Relaxed structures from a DFT study of Pb on Hf's site in HfSiO4 (I41/amd)

They can include metastable forms and reference structures, such as a clean host or a free molecule. Learned potentials proposed many of the starting structures, and made any amorphous part.

A periodic cell (Hf15O64PbSi16), relaxed in DD-RSH-CAM with forces of up to 0.21 eV/Å left:
96
Lattice="6.5812 -6.5812 5.9708 6.5812 6.5812 5.9708 -6.5812 -6.5812 5.9708" pbc="T T T"
O -1.205 -1.647 2.658
O 1.205 -1.646 2.657
Si 0 -1.646 3.731
Hf 3.292 1.646 3.732
O 3.294 -2.851 4.145
O 3.294 -0.441 4.145
O 0 -2.851 4.804
O 0 -0.441 4.804
Hf 0.001 -4.936 5.232
Si 3.279 -1.646 5.216
O -4.494 -4.939 5.638
O -2.086 -4.935 5.642
O 2.087 -4.935 5.642
O 4.495 -4.939 5.639
O 2.087 1.642 5.642
O 4.495 1.646 5.639
O 2.078 -1.646 6.292
O 4.458 -1.646 6.328
Si -3.292 -4.935 6.716
Si 3.292 -4.935 6.717
Hf 0.001 -1.646 6.715
Pb 6.58 -1.647 6.715
Si 3.292 1.643 6.716
Hf 6.581 4.936 6.718
O 0 -6.139 7.137
O 6.582 -6.149 7.14
O 6.582 -3.77 7.105
O 0 -3.728 7.13
O 6.582 0.478 7.106
O 6.582 2.857 7.14
O -3.293 -6.141 7.79
O 3.293 -6.141 7.791
O -3.289 -3.733 7.795
O 3.289 -3.733 7.795
O 3.29 0.441 7.795
O 3.294 2.849 7.79
Hf -3.291 -8.228 8.204
Hf 3.291 -8.227 8.201
Si 0 -4.931 8.206
Si 6.581 -4.948 8.216
Hf 3.28 -1.646 8.219
Si 6.582 1.656 8.217
O -1.208 -8.227 8.607
O 1.209 -8.228 8.608
O -1.202 -1.647 8.626
O 1.202 -1.647 8.626
O 5.351 -1.646 8.682
O 7.811 -1.646 8.681
O -1.206 -4.924 9.278
O 1.206 -4.924 9.278
O 5.377 -4.934 9.289
O 7.786 -4.934 9.288
O 5.377 1.641 9.289
O 7.787 1.641 9.288
Si 0 -8.228 9.677
Hf 3.289 -4.935 9.701
Si 0 -1.646 9.702
Si 6.582 -1.646 9.726
Hf 3.289 1.642 9.7
Hf 9.875 1.643 9.703
O 3.288 -9.432 10.116
O 3.288 -7.023 10.116
O 3.279 -2.852 10.124
O 9.885 -2.853 10.124
O 3.279 -0.44 10.124
O 9.885 -0.44 10.124
O 0.001 -9.458 10.721
O 0.001 -6.997 10.721
O 6.581 -2.854 10.796
O 0 -2.848 10.778
O 0.001 -0.444 10.778
O 6.581 -0.438 10.796
Hf -0.001 -11.528 11.183
Si 3.303 -8.227 11.187
Hf 0 -4.927 11.182
Hf 6.583 -4.937 11.202
Si 3.285 -1.646 11.197
Si 9.878 -1.646 11.196
O 2.087 -4.935 11.609
O 4.495 -4.94 11.613
O 2.124 -8.227 12.299
O 4.504 -8.228 12.264
O 2.083 -1.646 12.274
O 4.492 -1.646 12.266
O 8.671 -1.646 12.265
O 11.081 -1.646 12.273
Si 3.29 -4.939 12.687
Hf 6.583 -1.647 12.689
O 6.582 -6.145 13.101
O 6.581 -3.736 13.108
O 3.292 -6.141 13.766
O 3.288 -3.733 13.761
Hf 3.301 -8.228 14.192
Si 6.582 -4.943 14.178
O 5.375 -4.95 15.249
O 7.788 -4.949 15.25

A periodic cell (Hf15O64PbSi16, charge -1, net moment 1 μB), relaxed in DD-RSH-CAM with forces of up to 0.15 eV/Å left:
96
Lattice="6.5812 -6.5812 5.9708 6.5812 6.5812 5.9708 -6.5812 -6.5812 5.9708" pbc="T T T"
O -1.211 -1.646 2.667
O 1.211 -1.646 2.667
Si 0 -1.646 3.731
Hf 3.296 1.649 3.732
O 3.279 -2.852 4.138
O 3.279 -0.44 4.138
O 0 -2.857 4.795
O 0 -0.435 4.795
Hf 0.001 -4.934 5.234
Si 3.235 -1.646 5.212
O -4.491 -4.939 5.635
O -2.085 -4.932 5.646
O 2.086 -4.932 5.647
O 4.491 -4.939 5.635
O 2.086 1.639 5.647
O 4.491 1.646 5.635
O 2.017 -1.646 6.265
O 4.368 -1.646 6.34
Si -3.293 -4.934 6.716
Si 3.293 -4.934 6.717
Hf 0.001 -1.646 6.721
Pb 6.58 -1.646 6.716
Si 3.293 1.642 6.716
Hf 6.581 4.935 6.711
O 0 -6.135 7.147
O 6.582 -3.86 7.092
O 0 -3.731 7.126
O 6.582 0.567 7.092
O 6.582 -6.211 7.168
O 6.582 2.918 7.168
O -3.296 -6.142 7.786
O 3.296 -6.142 7.786
O -3.289 -3.737 7.798
O 3.289 -3.736 7.798
O 3.289 0.444 7.798
O 3.296 2.85 7.786
Hf -3.293 -8.228 8.2
Hf 3.294 -8.228 8.198
Si 6.582 -4.993 8.221
Si 0.001 -4.926 8.211
Hf 3.294 -1.646 8.218
Si 6.582 1.701 8.221
O -1.211 -8.228 8.582
O 1.212 -8.228 8.582
O -1.205 -1.646 8.629
O 1.206 -1.646 8.63
O 5.311 -1.646 8.776
O 7.852 -1.646 8.776
O -1.214 -4.904 9.269
O 1.214 -4.903 9.27
O 5.376 -4.948 9.295
O 7.787 -4.949 9.294
O 5.376 1.656 9.295
O 7.787 1.656 9.294
Si 0 -8.227 9.655
Hf 3.286 -4.933 9.701
Si 0 -1.646 9.702
Si 6.582 -1.646 9.749
Hf 3.287 1.64 9.701
Hf 9.877 1.64 9.703
O 3.303 -9.433 10.109
O 3.303 -7.022 10.109
O 3.258 -2.86 10.134
O 9.905 -2.861 10.134
O 3.258 -0.432 10.134
O 9.905 -0.432 10.134
O 0 -9.498 10.628
O 0.001 -6.956 10.628
O 0.001 -2.852 10.774
O 6.581 -2.858 10.822
O 0.001 -0.441 10.774
O 6.581 -0.435 10.822
Hf 0 -11.515 11.184
Si 3.347 -8.227 11.183
Hf -0.001 -4.94 11.184
Hf 6.582 -4.94 11.205
Si 3.28 -1.646 11.193
Si 9.883 -1.646 11.192
O 2.091 -4.935 11.605
O 4.496 -4.942 11.617
O 4.565 -8.227 12.236
O 2.214 -8.227 12.312
O 2.085 -1.646 12.278
O 4.489 -1.646 12.257
O 8.674 -1.646 12.256
O 11.078 -1.646 12.277
Si 3.288 -4.94 12.687
Hf 6.582 -1.646 12.688
O 6.582 -6.143 13.097
O 6.581 -3.738 13.117
O 3.292 -6.137 13.769
O 3.286 -3.732 13.757
Hf 3.288 -8.228 14.191
Si 6.582 -4.948 14.182
O 5.367 -4.97 15.24
O 7.796 -4.97 15.241

A periodic cell (Hf15O64PbSi16, charge -2), relaxed in DD-RSH-CAM with forces of up to 0.11 eV/Å left:
96
Lattice="6.5812 -6.5812 5.9708 6.5812 6.5812 5.9708 -6.5812 -6.5812 5.9708" pbc="T T T"
O -1.22 -1.646 2.688
O 1.22 -1.646 2.689
Si 0 -1.648 3.739
Hf 3.295 1.645 3.739
O 3.266 -2.855 4.136
O 3.27 -0.444 4.138
O 0 -2.869 4.789
O 0 -0.428 4.791
Hf -0.001 -4.931 5.245
Si 3.189 -1.65 5.214
O -4.488 -4.94 5.637
O 4.488 -4.94 5.637
O 4.489 1.642 5.637
O -2.085 -4.931 5.661
O 2.086 -4.931 5.66
O 2.086 1.632 5.66
O 1.951 -1.647 6.234
O 4.276 -1.655 6.361
Si -3.297 -4.934 6.725
Si 3.297 -4.934 6.724
Hf -0.001 -1.648 6.733
Pb 6.582 -1.647 6.724
Si 3.297 1.634 6.724
Hf 6.582 4.933 6.717
O 6.581 -3.952 7.089
O 0 -3.735 7.131
O 6.582 0.659 7.088
O 6.581 -6.277 7.214
O 0.001 -6.136 7.161
O 6.581 2.984 7.22
O -3.3 -6.146 7.789
O 3.3 -6.145 7.789
O -3.29 -3.743 7.813
O 3.29 -3.743 7.813
O 3.291 0.443 7.811
O 3.3 2.846 7.788
Hf -3.3 -8.231 8.203
Hf 3.3 -8.231 8.205
Si 6.582 -5.04 8.235
Si 0 -4.926 8.222
Hf 3.31 -1.65 8.225
Si 6.582 1.744 8.236
O -1.218 -8.231 8.567
O 1.218 -8.231 8.567
O -1.208 -1.65 8.641
O 1.208 -1.65 8.64
O 5.267 -1.648 8.882
O 7.896 -1.649 8.882
O 5.376 -4.962 9.312
O 7.787 -4.962 9.312
O -1.222 -4.885 9.267
O 1.223 -4.885 9.266
O 5.375 1.663 9.312
O 7.787 1.663 9.313
Si 0 -8.231 9.639
Hf 3.287 -4.936 9.711
Si 0 -1.649 9.71
Hf 3.288 1.638 9.711
Hf 9.875 1.638 9.708
Si 6.581 -1.649 9.781
O 3.316 -9.436 10.107
O 3.311 -7.025 10.109
O 3.237 -2.872 10.153
O 9.926 -2.871 10.153
O 3.236 -0.426 10.154
O 9.926 -0.426 10.154
O 0 -9.544 10.538
O 0 -6.915 10.536
O 0 -2.857 10.78
O 0 -0.44 10.779
O 6.581 -2.867 10.853
O 6.582 -0.432 10.853
Hf 0.001 -11.501 11.196
Si 3.392 -8.231 11.184
Hf 0.001 -4.959 11.195
Hf 6.581 -4.948 11.217
Si 3.277 -1.649 11.198
Si 9.886 -1.649 11.198
O 2.093 -4.939 11.608
O 4.496 -4.949 11.632
O 4.63 -8.228 12.205
O 2.305 -8.237 12.331
O 2.086 -1.649 12.288
O 4.487 -1.649 12.259
O 8.676 -1.649 12.259
O 11.076 -1.649 12.288
Si 3.284 -4.947 12.695
Hf 6.581 -1.649 12.695
O 6.582 -6.144 13.103
O 6.582 -3.743 13.131
O 3.29 -6.139 13.782
O 3.282 -3.735 13.759
Hf 3.272 -8.231 14.194
Si 6.581 -4.953 14.193
O 5.359 -4.993 15.237
O 7.804 -4.993 15.237

A periodic cell (Hf15O64PbSi16, charge +1, net moment 1 μB), relaxed in DD-RSH-CAM with forces of up to 0.10 eV/Å left:
96
Lattice="6.5812 -6.5812 5.9708 6.5812 6.5812 5.9708 -6.5812 -6.5812 5.9708" pbc="T T T"
O -1.206 -1.653 2.66
O 1.206 -1.652 2.66
Si 0 -1.64 3.733
Hf 3.28 1.638 3.725
O 3.309 -2.852 4.148
O 3.301 -0.44 4.146
O 0 -2.853 4.802
O 0 -0.437 4.806
Si 3.287 -1.645 5.216
Hf 0 -4.932 5.264
O -4.499 -4.947 5.635
O -2.089 -4.936 5.644
O 2.09 -4.937 5.644
O 4.5 -4.947 5.635
O 2.11 1.645 5.632
O 4.547 1.605 5.687
O 2.089 -1.647 6.294
O 4.475 -1.639 6.327
Si -3.297 -4.939 6.716
Si 3.297 -4.939 6.716
Pb 6.581 -1.788 6.689
Hf 0 -1.634 6.702
Si 3.301 1.638 6.722
Hf 6.582 4.958 6.713
O 6.582 -6.173 7.143
O 0 -6.133 7.133
O 6.582 -3.824 7.098
O 0 -3.725 7.128
O 6.582 2.881 7.121
O 6.581 0.487 7.207
O -3.297 -6.141 7.794
O 3.298 -6.141 7.794
O -3.303 -3.737 7.795
O 3.303 -3.737 7.794
O 3.299 0.438 7.802
O 3.292 2.847 7.791
Hf -3.29 -8.231 8.203
Hf 3.29 -8.231 8.203
Si 6.582 -4.984 8.225
Si 0 -4.928 8.199
Hf 3.275 -1.649 8.22
Si 6.582 1.821 8.294
O -1.205 -8.209 8.615
O 1.205 -8.209 8.615
O -1.201 -1.639 8.613
O 1.202 -1.639 8.613
O 5.365 -1.641 8.645
O 7.799 -1.64 8.646
O -1.204 -4.923 9.276
O 1.205 -4.923 9.276
O 5.378 -4.95 9.291
O 7.785 -4.95 9.291
O 5.36 1.686 9.287
O 7.803 1.685 9.287
Si 0 -8.214 9.686
Hf 3.302 -4.943 9.696
Si 0 -1.638 9.683
Si 6.581 -1.636 9.713
Hf 3.264 1.643 9.706
Hf 9.899 1.643 9.706
O 3.273 -9.433 10.119
O 3.281 -7.021 10.117
O 3.272 -2.862 10.126
O 9.891 -2.863 10.126
O 3.288 -0.446 10.121
O 9.876 -0.446 10.121
O 0 -9.468 10.715
O 0 -7.007 10.775
O 0 -2.843 10.755
O 6.582 -2.847 10.78
O 0 -0.447 10.769
O 6.581 -0.423 10.778
Hf 0.001 -4.884 11.109
Hf 0 -11.553 11.167
Si 3.295 -8.227 11.186
Hf 6.582 -4.932 11.205
Si 3.288 -1.652 11.196
Si 9.875 -1.652 11.196
O 4.473 -4.936 11.603
O 2.036 -4.976 11.657
O 2.107 -8.221 12.298
O 4.493 -8.228 12.265
O 2.082 -1.648 12.269
O 4.495 -1.647 12.267
O 8.668 -1.647 12.267
O 11.081 -1.648 12.269
Si 3.281 -4.943 12.693
Hf 6.582 -1.647 12.684
O 6.582 -6.135 13.09
O 6.582 -3.73 13.103
O 3.283 -6.143 13.772
O 3.289 -3.734 13.762
Hf 3.307 -8.23 14.191
Si 6.582 -4.938 14.171
O 5.378 -4.954 15.246
O 7.785 -4.954 15.246
